First-principles data

SbS (P-3m1) by r2SCAN+rVV10 -> real relative permittivity (n² − k²) at 633 nm 23, imaginary permittivity ε″ at 633 nm 15
Gd4 O4 Se4 Zr1 (No. 12) by r²SCAN -> mean net atomic charge of Gd from Bader analysis 2.05 e, mean net atomic charge of Zr from Bader analysis 2.26 e, mean net atomic charge of O from Bader analysis -1.36 e, mean net atomic charge of Se from Bader analysis -1.25 e
C18H20N2NiO4 (No. 2) by r2SCAN+rVV10 -> electric field gradient Vzz at N 8.80 ×10²¹ V/m², electric field gradient asymmetry η at the nitrogen nucleus 0.30, N quadrupolar coupling constant CQ (absolute value) 4.35 MHz, highest pure quadrupole resonance frequency of nitrogen 3.59 MHz, electric field gradient Vzz at Ni -20.1 ×10²¹ V/m², electric field gradient asymmetry η at the nickel nucleus 0.30
tantalum oxide trifluoride (TaOF3) (No. 63) by r2SCAN+rVV10 -> mean net atomic charge of Ta from Bader analysis 3.21 e, mean net atomic charge of O from Bader analysis -1.13 e, mean net atomic charge of F from Bader analysis -0.69 e
La1 Pt2 Sn2 (No. 11) by r²SCAN -> shear modulus 22.6 GPa, Young's modulus 63.6 GPa, transverse contraction ratio 0.41, mass per unit volume 11.2 g/cm^3, bulk modulus under hydrostatic loading 116 GPa, elastic anisotropy index Aᵁ 3.3
cobalt(II) orthovanadate (Co3V2O8) (No. 36) by r2SCAN+U -> bulk modulus K 132 GPa; vs measured: Co3V2O8 (Cmce): bulk modulus 127 GPa (powder, high-pressure XRD to 9.3 GPa)
Al4 Ca5 (No. 12) by r²SCAN -> number of electrons in occupied 3p states per Al atom 3.1, occupied Al 3p band centre relative to EF -1.41 eV
Ca3 Cu2 Mg2 Sb4 (No. 164) by r2SCAN+rVV10 -> electron DOS effective mass 1.3 m₀, Nc at 300 K 3.7e+19 cm^-3, CB1–CB2 separation 0.18 eV, mh 0.22 m₀, m*_DOS,h 0.52 m₀, hole effective density of states (Nv) at 300 K 9.4e+18 cm^-3
Au4 Sc3 (No. 139) by r²SCAN (remark: metallic, and in good metals electrons carry most of the heat) -> B/G 2.33, longitudinal elastic wave velocity (vl) 3.89 km s⁻¹, transverse sound velocity 2.03 km s⁻¹, mean acoustic wave velocity 2.27 km s⁻¹, Debye temperature 252 K, minimum phonon thermal conductivity 0.62 W m-1 K-1
SrSeO4 (I41/a) by r2SCAN shifted to the HSE06 gap -> refractive index perpendicular to the c axis at 589 nm 1.76, refractive index nc at 589 nm 1.74
dibismuth tetroxide (BiO2) (No. 52) by r²SCAN -> bulk modulus K 88 GPa
Ir2 Ti3 Zn1 (No. 123) by r²SCAN -> cell volume per atom 15.0 Å^3/atom
K3CrS3 (C2/m) by r2SCAN+rVV10 -> cell volume per atom 27.7 Å^3/atom
Eu6 O12 Sb1 (No. 148) by r²SCAN -> theoretical Eg (with SOC) 0.00 eV
C2 Sn1 Zr3 (No. 194) by r²SCAN -> absorption cross section per particle volume (C_abs/V) for a small sphere immersed in water, 400 to 700 nm 15 μm²/μm³, absorption cross section per particle volume (C_abs/V) for a small sphere immersed in water, 700 to 1350 nm 5.5 μm²/μm³
Ag1 Ge2 Pd7 (No. 139) by r²SCAN -> minimum palladium–germanium bond distance d_min 2.46 Å, minimum palladium–silver bond distance d_min 2.84 Å, dNN(Pd–Pd) 2.84 Å
Al4 Se7 Sn1 (No. 31) by r2SCAN+rVV10 -> formation energy per atom -0.90 eV/atom
Cu11 Sr1 (No. 141) by r²SCAN -> mean net atomic charge of Sr from Bader analysis 1.38 e, mean net atomic charge of Cu from Bader analysis -0.13 e
Co1 Cr1 Ir1 V1 (No. 47) by r²SCAN -> V 3d PDOS at EF (states/eV/V atom) 1.06, Cr 3d PDOS at EF (states/eV/Cr atom) 0.64, Co 3d PDOS at EF (states/eV/Co atom) 0.41, Ir 5d PDOS at EF (states/eV/Ir atom) 0.39
N3 Pu1 Ra2 (No. 63) by r²SCAN -> formation energy per atom -0.89 eV/atom
Ba2 O17 P6 (No. 4) by r²SCAN -> elastic tensor component C46 0.1 GPa
C14H12MnN2O4S (P-1) by r2SCAN+rVV10 -> bulk modulus K 17 GPa
Rb2HgTeS (P21/m) by r2SCAN+rVV10 -> elastic tensor component C44 11.3 GPa, elastic tensor component C55 4.0 GPa, elastic tensor component C66 5.1 GPa, elastic tensor component C15 4.2 GPa, elastic tensor component C25 -0.5 GPa, elastic tensor component C35 1.4 GPa
Al2 Ba5 Ga3 Sn1 (No. 187) by r²SCAN -> density of electronic states at εF 0.41 per eV per atom